formula; space group; system; theory; remark; result; experiment
RhCu2; C2/m; -; PET-OMat-S (machine-learned potential); -; "shear modulus (Hill average) 51.79 GPa; Young's modulus (Hill average) 141.0 GPa; Poisson's ratio (Hill average) 0.361; longitudinal speed of sound in a polycrystal 4.880 km/s; transverse speed of sound in a polycrystal 2.274 km/s; elastic Debye temperature 326.7 K"; -
Y₂VFeO₂Se₄; C2/m, no. 12; -; HSE; doubtful; volume 17 Å³/atom; -
Ti₆N; P3̄1m, no. 162; -; HSE; without LO-TO splitting; top optical phonon 560 cm-1; -
Tl₂MgSiS₄; I4̄2m, no. 121; -; HSE; -; energy of formation -0.9 eV/atom; -
Pb₃SeO₄I₂; Amm2, no. 38; -; HSE; -; volume 22 Å³/atom; -
HfFeIrAl; F4̄3m, no. 216; -; MACE-MPA-0 (machine-learned potential); -; "longitudinal speed of sound in a polycrystal 4.937 km/s; transverse speed of sound in a polycrystal 2.757 km/s; elastic Debye temperature 372.4 K"; -
EuAgSeF; P4/nmm; -; SOGGA; -; volume 18 Å³/atom; volume 19.89 Å³/atom (293 K, diffraction)
SrRuP; P4/nmm, no. 129; -; GGA-PBEsol; -; density of states within about 0.4 eV of the Fermi level 0.565 states/eV per atom; -
CaMg₂Ag₂; I4/mmm, no. 139; +1% biaxial strain in the (100) plane; PBEsol+D3; -; calculated band gap 0.0 eV; -
YMn₂Ge₂; I4/mmm, no. 139; -; PET-OMat-S (machine-learned potential); -; volume 17 Å³/atom; -
Pd₉CdIn₂; P3̄m1, no. 164; -; r2SCAN+rVV10; -; energy of formation -0.4 eV/atom; -
NbPtZn; P6̄m2, no. 187; -; r²SCAN; -; "resistivity times mean free path, ρλ (in the basal plane) 17.91 10⁻¹⁶ Ω m²; resistivity times mean free path, ρλ (along c) 6.838 10⁻¹⁶ Ω m²"; -
GaWCN; P3m1, no. 156; on the lattice of AlWCN; r²SCAN; -; "density of states within about 0.2 eV of the Fermi level 0.222 states/eV per atom; mean Fermi velocity 4.737 10⁵ m/s; Drude plasma energy (mean over directions) 3.456 eV; Drude plasma energy (in the basal plane) 3.331 eV; Drude plasma energy (along c) 3.694 eV; resistivity times mean free path, ρλ (mean over directions) 21.67 10⁻¹⁶ Ω m²"; -
Y₂LuAlO; P4/mmm, no. 123; at 5 GPa; r²SCAN; -; "lattice constant a 4.661 Å; lattice constant c 4.483 Å; density 6.749 g/cm³; mean distance to the nearest neighbour 2.475 Å; shortest distance from Lu to its first shell of neighbours 2.241 Å; longest distance from Lu to its first shell of neighbours 2.241 Å"; -
wurtzite beryllium sulfide; -; -0.75% biaxial strain in the (11-20) plane; r²SCAN; -; "energy relative to the unstrained cell 1.213 meV/atom; mean in-plane stress, positive in tension -1.707 GPa"; -
Zr₄N; Cmmm, no. 65; -; WC; -; density of states within about 0.2 eV of the Fermi level 0.723 states/eV per atom; -
CoNi₃Ag₂; P2/m, no. 10; -; GGA-PBEsol; -; volume 13 Å³/atom; -
ZrZn₅; P2/m, no. 10; -; PET-OMAD-S (machine-learned potential); -; volume 15 Å³/atom; -
CaY₃Pt₄Cd₂; C2, no. 5; -; r2SCAN+SOC; doubtful: it includes the strain energy of another functional's geometry; energy of formation -1.0 eV/atom; -
Co₂AlGe; P4/mmm, no. 123; -; HSE; -; net moment 0.4 μB/atom; -
PtTeI₂; P2₁/m, no. 11; -; GW (G0W0@PBE); -; calculated smallest direct gap 1.451 eV; -
In₃Ga₄SbAs₆; Cm, no. 8; -; GFN1-xTB (tight binding); -; volume 25 Å³/atom; -
Cd₂HgZnSe₄; Cm, no. 8; -; GGA-PBEsol; -; volume 27 Å³/atom; -
LaNiCuGa; R3m, no. 160; +1.5% uniaxial strain along [1-100]; MACE-MPA-0 (machine-learned potential); -; volume 19 Å³/atom; -
Hf2ZrCN2; P3m1; -; SevenNet-l3i5 (machine-learned potential); -; "shear modulus (Hill average) 129.7 GPa; Young's modulus (Hill average) 330.9 GPa; elastic constant C11 428.5 GPa; elastic constant C12 176.4 GPa; elastic constant C13 156.7 GPa; elastic constant C33 384.2 GPa"; -
MgNb2Ir3; P4/mmm; -; PET-OMAD-S (machine-learned potential); -; volume 15 Å³/atom; -
Na4BaSb2; R-3m; -; GGA-PBEsol; without LO-TO splitting; top optical phonon 199 cm-1; -
PdAuSn; I4mm, no. 107; -; GGA-PBEsol; -; "resistivity times mean free path, ρλ (in the basal plane) 10.14 10⁻¹⁶ Ω m²; resistivity times mean free path, ρλ (along c) 10.89 10⁻¹⁶ Ω m²; Poisson's ratio (Hill average) 0.425"; -
Rb₂MgI₃Cl; Immm, no. 71; -; DD-r2SCANH; -; calculated smallest direct gap 5.869 eV; -
SrMg₂InZn; I4mm, no. 107; -; r²SCAN; -; "density of states within about 0.2 eV of the Fermi level 0.594 states/eV per atom; Drude plasma energy (mean over directions) 5.998 eV; Drude plasma energy (in the basal plane) 5.978 eV; Drude plasma energy (along c) 6.036 eV; resistivity times mean free path, ρλ (mean over directions) 10.72 10⁻¹⁶ Ω m²; resistivity times mean free path, ρλ (in the basal plane) 10.24 10⁻¹⁶ Ω m²"; -
Zr6PtZn; Pm-3; -; DFT-LDA; -; volume 19 Å³/atom; -
Pb₆SnTe₇; R3̄m, no. 166; -; HSE; -; "lattice constant a 4.591 Å; lattice constant c 78.79 Å; density 7.810 g/cm³; mean distance to the nearest neighbour 3.242 Å"; -